Q: What does PET-OMAD-S (machine-learned potential) give for Nb3Sn [P63/mmc]?
A: The cell volume per atom is 18.4 Å3/atom.
Measurements on Nb3Sn (Pm-3n) find a volume of 18.49 Å³/atom (diffraction).

Task: estimate the GGA-PBE result for ZrGe2SiO8 [P3].
Answer: theoretical band gap 3.60 eV